AlCaGePd [R3m, rhombohedral]; r²SCAN; cell volume per atom 20.9 Å³/atom
Co2GeSiZr [Cmme, orthorhombic], superlattice period 2 + 2; PBEsol; cell volume per atom 13.7 Å³/atom
TaNbS4 [R3m], 1 + 1 superlattice; HSE06+D3(BJ); cell volume per atom 17.8 Å³/atom
zircon DyO4V; r²SCAN; cell volume per atom 13.3 Å³/atom; vs experimental value: volume 13.42 Å³/atom (diffraction)
TaV5 [P-3m1]; PET-OMat-S (machine-learned potential); cell volume per atom 14.3 Å³/atom
In3Ni4Sn3 [P2/c, monoclinic], superlattice period 2 + 2; r²SCAN; cell volume per atom 17.9 Å³/atom
ordered TiTa0.5Nb0.5Bi [P2_1/m, monoclinic], superlattice period 2 + 2; SevenNet-0 (machine-learned potential); cell volume per atom 20.1 Å³/atom
BaSrC4 [C2/m], 2 + 2 superlattice; r²SCAN; cell volume per atom 21.4 Å³/atom
InGaAs2 [P3m1], 1 + 1 superlattice; r²SCAN; cell volume per atom 25.6 Å³/atom
AlHfZr [Amm2, orthorhombic], superlattice period 1 + 1; HSE06; cell volume per atom 20.4 Å³/atom
MoTi8V [P4/n, tetragonal], superlattice period 2 + 2; PET-MAD-S 1.6 (machine-learned potential); cell volume per atom 16.8 Å³/atom
ScAlTe3 [Pmm2], 2 + 2 superlattice; SevenNet-0 (machine-learned potential); cell volume per atom 39.8 Å³/atom
L12 FePt3; LDA (remark: not the ground state); cell volume per atom 14.0 Å³/atom; vs experimental value: volume 14.42 Å³/atom (diffraction)
orthorhombic B2Ru; MACE-MPA-0 (machine-learned potential); cell volume per atom 8.9 Å³/atom; vs experimental value: volume 8.97 Å³/atom (diffraction)
ordered Ba0.5Sr0.5MgPH [P3m1, trigonal], superlattice period 2 + 2; r²SCAN; cell volume per atom 20.2 Å³/atom
TaSeS [R3m], 1 + 1 superlattice; r2SCAN+D3(BJ); cell volume per atom 20.7 Å³/atom